DFT results

formula & symmetry & system & experimental value & method & mean Fermi velocity ⟨v$_F$⟩ [10⁵ m/s] & maximum spin magnetic moment on a single atom [μ_B] \\
\hline
MnTe & P6$_3$/mmc, #194 & +3% biaxial strain parallel to (11-20), zero out-of-plane strain & MnTe (P63/mmc): ordered moment = 4.62 μB (for Mn, at 2 K, by neutron diffraction, on a single crystal) & WC & 3.144 & 3.936 \\